First-principles data

Compound	Space group	Case	Theory	Result	observed
O3-NaCoO2	R-3m	-4.5% uniaxial strain along [0001]	DFT (PBEsol)	strain energy 12.45 meV per atom; axial stress under uniaxial loading (tensile positive) -9.240 GPa	-
In$_{4}$C$_{2}$Ge	#160	-	rev-vdW-DF2	heat of formation 0.80 eV per atom	-
Ba2SrHf3O9	Cmmm	-	HSEsol	computed E$_{g}$^dir 5.304 eV	-
ZrTi2VS8	P2/m	-	DFT (PBEsol)	D$_{calc}$ 3.716 g/cm3; average nearest-neighbor distance 2.379 angstrom; lattice parameter a 5.352 angstrom; b 3.368 angstrom; c 12.25 angstrom; angle between the a and c axes of the conventional cell 90.35 deg	-
Li$_{3}$AgC$_{2}$O$_{6}$	#12	P = 12 GPa	r2SCAN0	computed E$_{g}$^dir 5.250 eV	-
InAl$_{3}$O$_{6}$	#8	(001) in-plane biaxial strain of +1%	DFT (PBE)	strain energy 2.167 meV per atom; mean in-plane stress σ$_{∥}$ (positive = tensile) 3.178 GPa	-
LaScO$_{3}$ (lanthanum scandate)	#156	-	DFT (LDA)	computed E$_{g}$ 3.49 eV	LaScO3 (Pnma): band gap = 6.0 eV (onset of optical conductivity)
Ba$_{2}$AgAuBi$_{2}$	#187	-	DFT (LDA)	modulus of rigidity (Hill average) 26.22 GPa; Hill Young's modulus E$_{H}$ 66.41 GPa; elastic stiffness c11 108.6 GPa; elastic stiffness c12 51.34 GPa; elastic stiffness c13 25.12 GPa; elastic stiffness c33 50.41 GPa	-
SrHfTe6	-	sheet, +2% biaxial strain in its plane	BLYP	density of states N(E) averaged over approximately E$_{F}$ ± 0.2 eV 0.552 states/eV per atom; strain energy 8.274 meV per atom; mean in-plane 2D stress (positive = tensile) 2.237 N/m	-
ScGe$_{2}$SbSe$_{5}$	-	sheet, -1.5% in-plane biaxial strain	PET-OMat-S (machine-learned potential)	strain energy 2.940 meV per atom; mean in-plane 2D stress (positive = tensile) -2.089 N/m	-
Mg2Cd2HgSe5	P3m1	-	r2SCAN+D3(BJ)	computed E$_{g}$^dir 0.598 eV	-
Ti$_{2}$TaNb$_{3}$N$_{6}$	#8	-	DFT (PBE)	lattice parameter a 13.48 angstrom; b 3.079 angstrom; c 6.192 angstrom; D$_{calc}$ 8.484 g/cm3; average nearest-neighbor distance 2.146 angstrom; angle between the a and c axes of the conventional cell 103.1 deg	-
CsNaMnO3	Cmcm	-	PBE+U	volume per atom 15.8 Å3/atom	-
fcc chromium	-	-	r2SCAN+rVV10	density of states N(E) averaged over approximately E$_{F}$ ± 0.2 eV 1.658 states/eV per atom; average Fermi velocity 3.354 10⁵ m/s	-
YGa$_{5}$N$_{6}$	#8	-	GFN1-xTB (tight binding)	volume per atom 12.7 Å3/atom	-
VTa$_{2}$NbS$_{8}$	#47	-	DFT (LDA)	total magnetic moment per atom 0.04 Bohr magnetons per atom	-